Computed values

At the DFT (PBE) level, Al$_4$As$_2$PSb [Pmm2, No. 25] (+2.4% uniaxial strain along [100], other dimensions held) shows a ΔE vs. the undeformed cell of 5.096 meV per atom and a σ (uniaxial, tension positive) of 2.772 GPa.

At the DFT-LDA level, AlGaN$_2$ [P3m1, No. 156] (P3m1 order with 12% unlike pairs) shows a calculated bandgap of 2.59 eV.

At the SCAN level, SrTi2B2O7 [R32] shows a net magnetization of 0.17 Bohr magnetons per atom.

At the DFT (PBEsol) level, AgLuS$_2$ [I4$_1$/amd, No. 141] (+1.6% biaxial strain in the (100) plane, other dimensions held) shows a minimum optical phonon frequency ω$_{min}$ at the Γ point (imaginary modes negative) of -38.55 cm^-1.

According to DFT (PBE), InGaN2 [R3m] has a lattice parameter a of 3.394 Å, a unit-cell edge length c of 16.73 Å, a ρ$_{calc}$ of 6.343 g/cm³ and an average nearest-neighbor distance of 2.017 Å.

At the SevenNet-l3i5 (machine-learned potential) level, HfV2C3 [C2/m] shows a minimum optical phonon frequency ω$_{min}$ at the Γ point (imaginary modes negative) of 96.37 cm^-1.

According to HSE06 hybrid DFT, CuAuRe2O8 [I-4] has a calculated bandgap of 1.89 eV.

At the DFT (PBEsol) level, zincblende zinc monosulfide [F-43m, No. 216] (+1.5% biaxial strain in the (110) plane, other dimensions held) shows a ΔE vs. the undeformed cell of 4.414 meV per atom and a mean biaxial stress (tension positive) of 2.624 GPa.

At the PET-OMat-S (machine-learned potential) level, L10 PtZn (+1% biaxial strain in the (001) plane) shows a minimum optical phonon frequency ω$_{min}$ at the Γ point (imaginary modes negative) of 152.2 cm^-1.

At the PW91 level, Ag$_3$Au$_3$Sn$_2$ [R3m, No. 160] (on the lattice of Ag3Cu3Sn2) shows an electronic DOS in a window of about ±0.2 eV centered on the Fermi energy of 0.246 states/eV per atom.

At the DFT (PBE) level, Al$_2$Ni$_7$Si$_2$ [P-6m2, No. 187] shows an electronic DOS in a window of about ±0.4 eV centered on the Fermi energy of 0.528 states/eV per atom.

According to PBE0, GeHfO$_3$ [Pm-3m, No. 221] has a calculated smallest direct gap of 3.580 eV.

According to DFT (PBEsol), MgO$_2$Zn [P3m1, No. 156] (-3% biaxial strain in the (10-10) plane) (remark: without LO-TO splitting) has a highest-frequency Γ mode without LO–TO splitting of 672 cm^-1.

At the PBE0@PBE level, NbO$_5$Ta [Pmm2, No. 25] (+1.8% shear strain between [010] and [100]) shows a calculated smallest direct gap of 5.229 eV.

According to DFT (PBEsol), CdMg$_4$O$_6$Zn [Pm, No. 6] (+1% biaxial strain in the (001) plane) has a mean atomic volume of 10.2 Å3/atom.

According to PET-MAD-S 1.6 (machine-learned potential), BiCuOSe [P4/nmm, No. 129] has a mean atomic volume of 17.4 Å3/atom.

At the SevenNet-0+D3(BJ) (machine-learned potential) level, Sc2H3Br3 [R32] (remark: without LO-TO splitting) shows a highest-frequency Γ mode without LO–TO splitting of 1833 cm^-1.

At the DFT (PBE) level, Al$_2$BiLuO$_6$ [P4/mmm, No. 123] (remark: without LO-TO splitting) shows a highest-frequency Γ mode without LO–TO splitting of 777 cm^-1.

At the MACE-MPA-0 (machine-learned potential) level, CsF$_6$RbZr [P-3m1, No. 164] (+1.5% uniaxial strain along [1-100]) shows a mean atomic volume of 20.6 Å3/atom.

According to r2SCAN meta-GGA, Ga3AlN4 [C2/m] (on the lattice of Sc3AlN4) has an average nearest-neighbor distance of 2.132 Å and an average distance from the Ga site to its 6 nearest neighbors of 2.221 Å.

According to MACE-MPA-0 (machine-learned potential), Ba$_2$O$_6$SnTa [P4/mmm, No. 123] (remark: without LO-TO splitting) has a highest-frequency Γ mode without LO–TO splitting of 554 cm^-1.

According to r2SCAN meta-GGA, Mn2NiSSe2 [P3m1] (remark: doubtful: it includes the strain energy of another functional's geometry) has a formation energy of -0.64 eV per atom.

According to DFT-LDA, HgMgS2 [P63mc] has a bulk modulus B$_0$ of 62 GPa.

According to DFT (PBEsol), Si$_2$TiW [Pmm2, No. 25] (+2% biaxial strain in the (001) plane) (remark: doubtful) has a ΔE vs. the undeformed cell of 11.49 meV per atom.

At the r2SCAN meta-GGA level, rocksalt rubidium bromide [Fm-3m, No. 225] shows a ρ$_{calc}$ of 3.305 g/cm³, an average nearest-neighbor distance of 3.463 Å, a lattice parameter a of 6.927 Å and an average distance from the Br site to its 6 nearest neighbors of 3.463 Å. Experimentally, it has a density of 3.35 g/cm³ (single crystal, 300 K) and a = 6.85 Å (rock-salt, 298 K).

At the DFT (PBEsol) level, Tl$_3$AsSe$_3$ (thallium arsenic selenide) [R3m, No. 160] shows a mean atomic volume of 27.8 Å3/atom. In the lab, it shows a volume of 28.50 Å³/atom (diffraction).

According to DFT (PBEsol), BaMnPAs [I4/mmm] (-0.8% biaxial strain in the (110) plane) has a mean atomic volume of 21.9 Å3/atom.

At the HSE06@PBE level, AlInO$_3$ [R32, No. 155] (-0.5% biaxial strain in the (0001) plane) shows a calculated smallest direct gap of 4.611 eV.

At the PET-OMat-S (machine-learned potential) level, Na3Cr3GeO8 [P2/m] (-1% uniaxial strain along [010]) shows a mean atomic volume of 11.3 Å3/atom.

At the GFN1-xTB (tight binding) level, AlB$_3$N$_4$ [Imm2, No. 44] (at 0.5 GPa) shows a calculated bandgap of 0.61 eV.

According to DFT (PBEsol), BaO$_6$SrZr$_2$ [P4/mmm, No. 123] has a lattice parameter a of 4.162 Å, a unit-cell edge length c of 8.322 Å, a ρ$_{calc}$ of 5.798 g/cm³, an average nearest-neighbor distance of 2.244 Å, a minimum distance from Sr to its nearest neighbors of 2.903 Å and a first-shell Sr bond distance (max.) of 2.943 Å.

At the DFT (PBEsol) level, InB2AlP4 [Amm2] (+1% uniaxial strain along [001]) shows a lattice parameter a of 3.503 Å, a cell length b of 7.008 Å, a unit-cell edge length c of 21.70 Å, a ρ$_{calc}$ of 3.582 g/cm³, an average nearest-neighbor distance of 2.134 Å and a minimum distance from B to its nearest neighbors of 2.025 Å.